Simulation summary

Task: estimate the GGA-PBEsol result for Zn2SeTe [Pmn21].
Answer: unit cell dimension a 4.133 Å, unit-cell edge length b 7.158 Å, c-axis length 6.782 Å, crystallographic density D<sub>x</sub> 5.583 g/cm^3, average nearest-neighbor distance 2.487 Å and shortest interatomic distance 2.440 Å

Q: What does DFT-LDA give for ordered WS<sub>1.5</sub>Se<sub>0.5</sub> [Pm, monoclinic] (remark: doubtful: it includes the strain energy of another functional's geometry)?
A: The ΔH<sub>f</sub> is -0.93 eV atom⁻¹.

Q: What does GGA-PBE give for a neutral I vacancy defect (Vac<sub>I</sub>) (site 2 of 4) in Cs<sub>3</sub>La<sub>3</sub>Si<sub>2</sub>I<sub>4</sub> [Cc, monoclinic] (supercell size: 24 atoms, reference: pure elements)?
A: The E<sub>f</sub> is 3.52 eV.

Q: What does GGA-PBE give for a neutral Cl vacancy defect (Vac<sub>Cl</sub>) (1-fold site) in KSn<sub>2</sub>Cl<sub>5</sub> [Fmmm, orthorhombic] (32-atom supercell)?
A: The total spin moment m<sub>s</sub> of the cell is 1 Bohr magnetons and the highest spin moment of any atom is 0.129 Bohr magnetons.

Q: What does r²SCAN give for a (001)-oriented Ta<sub>6</sub>Mo surface [C2/m, monoclinic] (slab thickness = 14.5 Å)?
A: The electron work function is 3.78 eV.

Task: estimate the r2SCAN+D3(BJ) result for a sheet of Cd4I3Br3Cl2 (remark: doubtful: it includes the strain energy of another functional's geometry).
Answer: ΔE<sub>mix</sub> vs. isostructural 2D Cd<sub>2</sub>I<sub>3</sub>Cl and 2D Cd<sub>2</sub>Br<sub>3</sub>Cl 1.024 meV/atom

Task: estimate the PW91 result for a neutral O vacancy defect (Vac<sub>O</sub>) (2-fold site) in La<sub>2</sub>Si<sub>3</sub>O<sub>9</sub> [P6<sub>3</sub>/m, hexagonal] (supercell size: 28 atoms, reference: pure elements) (remark: doubtful: it includes the strain energy of another functional's geometry).
Answer: E<sub>f</sub> 5.10 eV

Q: What does GGA-PBEsol give for the (100) surface of orthorhombic SrSnO3 [Pnma] (11.6 Å film)?
A: The VBM depth below vacuum is 5.86 eV.
Measurements on SrSnO3 (Pnma) find an ionisation energy of 7.923 eV (film, 11 nm, in situ UPS).

Task: estimate the DFT-LDA result for a 2D sheet of Sn<sub>3</sub>S<sub>2</sub>Se<sub>4</sub> [R3, rhombohedral] (1 layer thick).
Answer: theoretical direct band gap 1.208 eV

Q: What does HSE give for a Te-for-Cl substitution (Te<sub>Cl</sub>) in a sheet of lead chloride (doped with 12.5% tellurium) (remark: doubtful)?
A: The VBM depth below vacuum is 6.92 eV.

Q: What does GGA-PBEsol give for a (001)-oriented rutile-type chromium dioxide surface (slab thickness = 7.2 Å)?
A: The magnetization M is 0.67 Bohr magnetons per atom.

Task: estimate the DFT-LDA result for a neutral N vacancy defect (Vac<sub>N</sub>) (next to 3 Si) in ordered Ge<sub>0.5</sub>Si<sub>2.5</sub>N<sub>4</sub> [I-4, tetragonal] (28-atom supercell) (remark: doubtful).
Answer: total spin moment m<sub>s</sub> of the cell 0.435 Bohr magnetons and highest spin moment of any atom 0.140 Bohr magnetons

Task: estimate the GGA-PBE result for a (100)-oriented CoNi<sub>2</sub>Si<sub>6</sub> surface [I4/mmm, tetragonal] (slab thickness = 7.6 Å).
Answer: electron work function 4.86 eV

Q: What does GGA-PBE give for ordered Ba<sub>0.5</sub>Sr<sub>0.5</sub>Zr<sub>0.5</sub>Ti<sub>0.5</sub>O<sub>3</sub> [Pmmm, orthorhombic] (remark: doubtful: the cell and its end members may not have kept one structure)?
A: The E<sub>mix</sub> (ref. Ba<sub>2</sub>ZrTiO<sub>6</sub> and Sr<sub>2</sub>ZrTiO<sub>6</sub>, both P4/mmm) is 2.529 meV/atom.

Task: estimate the SCAN result for Au<sub>2</sub>In<sub>2</sub>SnSb [Amm2, orthorhombic] (remark: doubtful: it includes the strain energy of another functional's geometry).
Answer: E<sub>mix</sub> (ref. AuInSn and AuInSb, both Amm2) 9.293 meV/atom

Task: estimate the r2SCAN+D3(BJ)-ATM result for Li3Al2GaO6 [C2/m].
Answer: directionally averaged hole effective mass (harmonic mean) 1.335 m_0, Voigt–Reuss–Hill shear modulus 107.7 GPa, E<sub>VRH</sub> 262.2 GPa and highest Γ-point phonon frequency of the simulation cell 680.7 cm⁻¹

Task: estimate the r²SCAN result for the (010) surface of CuGaSSe [Cc] (11.7 Å film) (remark: doubtful: it includes the strain energy of another functional's geometry).
Answer: surface energy 0.46 J/m²

Q: What does GGA-PBEsol give for the (0001) surface of ilmenite-type LiNbO3 [R-3] (4.7 Å film)?
A: The VBM depth below vacuum is 6.65 eV.

Task: estimate the PBE0@PBE result for a (001)-oriented aluminum phosphate surface [P2<sub>1</sub>, monoclinic] (slab thickness = 9.0 Å).
Answer: theoretical direct band gap 6.522 eV

Q: What does DFT-LDA give for a (100)-oriented CaFe<sub>2</sub>PAs surface [I4mm, tetragonal] (slab thickness = 3.9 Å) (remark: doubtful)?
A: The VBM depth below vacuum is 4.96 eV.

Q: What does GGA-PBEsol give for a Hf-for-Nb substitution (Hf<sub>Nb</sub>) in ordered Ta<sub>0.25</sub>Nb<sub>0.75</sub>N [P-6m2, hexagonal] (on 1 of 9 sublattice sites) (remark: doubtful)?
A: The energy of substitution is -0.37 eV.

Q: What does r²SCAN give for a (110)-oriented TaRu<sub>2</sub>Al surface [P4/mmm, tetragonal] (slab thickness = 6.5 Å)?
A: The electron work function is 4.72 eV.

Q: What does SevenNet-0 (machine-learned potential) give for a 2D sheet of vanadium(III) chloride [R-3, rhombohedral] (1 layer thick) (remark: doubtful: it includes the strain energy of another functional's geometry)?
A: The ΔH<sub>f</sub> is -1.33 eV atom⁻¹.

Task: estimate the RPBE+D3 result for a (111)-oriented Al<sub>3</sub>Ag surface [Pm-3m, cubic] (slab thickness = 4.7 Å) (remark: doubtful).
Answer: density of states within about 0.2 eV of the Fermi energy 0.676 states/eV per atom